First-principles data

At the HSE06@PBE level, Cd8S5Se3 (space group P3m1) shows a calculated band gap of 1.5 eV.
According to LDA, PbSbAsO6 (space group P312) (+1.2% biaxial strain in the (0001) plane) has a strain energy of 3.578 meV atom⁻¹ and an average in-plane stress (tensile positive) of 3.662 GPa.
According to AM05, Ge2HfO8Sn (space group I-4) (remark: doubtful: it includes the strain energy of another functional's geometry) has a ΔEf of -2.1 eV per atom.
According to PBEsol, Li3Zn (space group Fm-3m) has a DOS near EF (about ±0.2 eV) of 0.454 states/eV per atom, a Fermi velocity averaged over the Fermi surface of 7.433 10⁵ m/s, a Voigt–Reuss–Hill shear modulus of 9.38 GPa, an isotropic Young's modulus in the Voigt–Reuss–Hill (VRH) scheme of 25.04 GPa, a second-order elastic constant C11 of 28.07 GPa and a second-order elastic constant C12 of 23.77 GPa.
According to PET-MAD-S 1.6 (machine-learned potential), Cd2SnTe3 (space group I4/mmm) has a ΔEf of -0.4 eV per atom.
According to optB86b-vdW, GeHfO6Zn2 (space group R3) has an electron effective mass m* of 0.30 mₑ.
Experiment gives PbS (Fm-3m) a highest zone-centre phonon of 65 cm⁻¹ (at 300 K). According to PBE+SOC, galena (lead sulfide) (space group Fm-3m) (remark: without LO-TO splitting) has a maximum zone-center phonon frequency (no LO-TO splitting) of 46 cm^-1.
At the PBEsol level, As2In4NP (space group Cm) (+1.6% biaxial strain in the (001) plane) shows a V/N of 24 Å^3/atom.
At the GW (G0W0@PBE) level, ILi3S (space group R3) shows a calculated direct band gap of 5.068 eV.
At the PBE level, CCo3Fe3Ga2 (space group P4mm) (at 4.5 GPa) shows a volume strain εV of -2.341 %.
According to r2SCAN, N2TaZr (space group P-3m1) (remark: doubtful: it includes the strain energy of another functional's geometry) has a ΔEf of -1.3 eV per atom.
According to MACE-MPA-0 (machine-learned potential), GeMg2O6Ti (space group R3) (+0.8% uniaxial strain along [0001]) has a V/N of 10 Å^3/atom.